| formula | symmetry | system | theory | result | experimental value |
|---|---|---|---|---|---|
| Ni | - | - | SevenNet-0 (machine-learned potential) | G_VRH 83.35 GPa; E_Hill 222.6 GPa; stiffness matrix element C11 292.4 GPa; stiffness matrix element C12 191.7 GPa; stiffness matrix element C44 116.9 GPa | shear modulus 80 GPa, Young's modulus 214 GPa (cold drawn), C11 246.5 GPa (single crystal, 293 K, adiabatic), C12 155 GPa (single crystal, mean of published measurements), C44 125 GPa (fcc) |
| Ni₃Si₅Sb | No. 156 | - | SevenNet-0 (machine-learned potential) | G_VRH 21.51 GPa; E_Hill 60.57 GPa; stiffness matrix element C11 139.9 GPa; stiffness matrix element C12 96.40 GPa; stiffness matrix element C13 88.27 GPa; stiffness matrix element C33 164.9 GPa | - |
| GaAl2BAs4 | P3m1 | - | PET-MAD-S 1.6 (machine-learned potential) | G_VRH 48.75 GPa; E_Hill 121.0 GPa; stiffness matrix element C11 141.7 GPa; stiffness matrix element C12 48.64 GPa; stiffness matrix element C13 32.80 GPa; stiffness matrix element C33 192.5 GPa | - |
| cubic TiPbO₃ | No. 221 | starting symmetry: Pmmm | SCAN | G_VRH 112.3 GPa; E_Hill 285.2 GPa; relative total energy (P4mm phase taken as zero) 22.05 meV/atom; ν (Hill average) 0.270; longitudinal wave speed cL in a polycrystal 6.533 km/s | TiPbO3 (P4mm): Young's modulus 81 GPa (298 K); TiPbO3 (tetragonal perovskite, P4mm): Poisson's ratio 0.2 |
| hexagonal CdTe | - | - | PBEsol | G_VRH 14.12 GPa; E_Hill 38.09 GPa; stiffness matrix element C11 61.82 GPa; stiffness matrix element C12 34.62 GPa; stiffness matrix element C13 28.11 GPa | CdTe (F-43m): shear modulus 14.2 GPa; CdTe (zincblende, F-43m): Young's modulus 37 GPa |
| Cu₃MgO₄ | No. 8 | - | SevenNet-0 (machine-learned potential) | G_VRH 16.88 GPa; E_Hill 48.30 GPa; ν (Hill average) 0.431; longitudinal wave speed cL in a polycrystal 5.321 km/s; transverse elastic wave velocity in the polycrystal 1.857 km/s; Debye temperature derived from elastic moduli 275.8 K | - |
| TaIrO4 | Pmmm | - | PET-OMat-S (machine-learned potential) | G_VRH 80.42 GPa; E_Hill 217.3 GPa; ν (Hill average) 0.351; longitudinal wave speed cL in a polycrystal 5.784 km/s; transverse elastic wave velocity in the polycrystal 2.770 km/s; Debye temperature derived from elastic moduli 410.3 K | - |
| Ga2AlP3 | I-4m2 | - | PBEsol | G_VRH 50.44 GPa; E_Hill 126.5 GPa; stiffness matrix element C11 162.8 GPa; stiffness matrix element C12 32.23 GPa; stiffness matrix element C13 62.13 GPa | - |
| SnGaFe₆ | No. 123 | - | SevenNet-0 (machine-learned potential) | G_VRH 60.73 GPa; E_Hill 161.0 GPa; stiffness matrix element C11 207.5 GPa; stiffness matrix element C12 125.4 GPa; stiffness matrix element C13 129.0 GPa; stiffness matrix element C33 200.5 GPa | - |
| ordered GaSe₀.₅S₀.₅ | No. 187 | - | PBE+D3(BJ) | G_VRH 20.40 GPa; E_Hill 50.93 GPa; stiffness matrix element C11 100.8 GPa; stiffness matrix element C12 27.61 GPa; stiffness matrix element C13 11.92 GPa | - |
| CuGeSTe | No. 160 | - | PET-OMat-S (machine-learned potential) | G_VRH 17.71 GPa; E_Hill 48.81 GPa; stiffness matrix element C11 86.44 GPa; stiffness matrix element C12 62.67 GPa; stiffness matrix element C13 51.63 GPa; stiffness matrix element C33 96.12 GPa | - |
| Fe₃Ni₂Rh | No. 156 | - | PET-OMat-S (machine-learned potential) | G_VRH 53.20 GPa; E_Hill 145.2 GPa; stiffness matrix element C11 313.5 GPa; stiffness matrix element C12 141.4 GPa; stiffness matrix element C13 89.37 GPa; stiffness matrix element C33 344.6 GPa | - |